First-principles data

According to DFT-r2SCAN, AlB3Sb4 in Cm, #8 has a density of 5.459 g/cm³, a mean distance to the nearest neighbour of 2.324 Å, a lattice constant a of 12.90 Å, a lattice constant b of 3.855 Å, a lattice constant c of 6.780 Å and a β of the conventional cell of 99.65 °.

According to DFT-r2SCAN, MoMnAl in I4mm, #107 has a volume of 13.3 Å³ per atom.

At the PET-OMat-S (machine-learned potential) level, LaPd2Sn in R-3m, #166 shows a shear modulus (Hill average) of 28.61 GPa, a Young's modulus (Hill average) of 76.53 GPa, an elastic constant C11 of 138.2 GPa, an elastic constant C12 of 65.75 GPa, an elastic constant C13 of 51.48 GPa and an elastic constant C33 of 104.1 GPa.

According to HISS, Sc3Ru2Si in P4/mmm (on the lattice of Sc3Ru2Ga) has a calculated band gap of 0.00 eV.

According to rVV10, ordered CaGe2As0.5P1.5 in Pm, #6 has a lowest optical phonon at the zone centre (negative if imaginary) of 69.39 cm⁻¹.

At the MS2 level, NaLiSrSiO4 in I-4, #82 shows a formation energy of -2.70 eV per atom.

Experimentally, BaNi2P2 (I4/mmm) at ambient pressure has a = 3.947, c = 11.82 Å. At the DFT-r2SCAN level, BaNi2P2 in I4/mmm, #139 (4.5 GPa) shows a lattice constant a of 3.848 Å, a lattice constant c of 11.80 Å, a density of 6.021 g/cm³, a mean distance to the nearest neighbour of 2.429 Å, a shortest distance from Ba to its first shell of neighbours of 3.294 Å and a longest distance from Ba to its first shell of neighbours of 4.042 Å.

At the DFT-PBEsol level, Ca3As2 in P-3m1, #164 shows an elastic constant C33 of 27.76 GPa, an elastic constant C44 of 35.10 GPa, a Poisson's ratio (Hill average) of 0.300, a longitudinal speed of sound in a polycrystal of 4.018 km/s, a transverse speed of sound in a polycrystal of 2.149 km/s and an elastic Debye temperature of 237.8 K.

Experiment gives Mo3Pt (Pm-3n) a = 4.987 Å (diffraction). At the DFT-r2SCAN level, A15 Mo3Pt in Pm-3n shows a density of 12.91 g/cm³, a mean distance to the nearest neighbour of 2.569 Å, a lattice constant a of 4.990 Å and a mean distance from Pt to its 12 nearest neighbours of 2.790 Å.

At the DFT-PBEsol level, YZrInGa in P4mm, #99 (fixed ScZrInGa cell) shows a phonon-limited resistivity at 300 K of 30.4 μΩ cm.

At the vdW-DF2 level, CsHSe in I4mm, #107 shows a volume of 35.9 Å³ per atom.

According to SCAN, Ag3Te2 in P4mm has a density of states within about 0.2 eV of the Fermi level of 0.459 states/eV per atom.

At the MACE-MPA-0 (machine-learned potential) level, ordered ZnSnAs1.5Sb0.5 in C2, #5 shows a lowest optical phonon at the zone centre (negative if imaginary) of 55.87 cm⁻¹.

According to DFT-HSE06, AgAlF6 in R-3, #148 (remark: doubtful: the result may have an error that comes from the set-up or the analysis; without LO-TO splitting) has a highest zone-center phonon of 660 cm⁻¹.

According to r2SCAN+SOC, BaPdZnIn in R3m has a formation energy of -0.53 eV per atom.

At the MACE-MPA-0 (machine-learned potential) level, Zr4SnC2Se in P-6m2 shows an elastic constant C44 of 94.42 GPa, a Poisson's ratio (Hill average) of 0.249, a longitudinal speed of sound in a polycrystal of 6.133 km/s, a transverse speed of sound in a polycrystal of 3.547 km/s and an elastic Debye temperature of 453.3 K.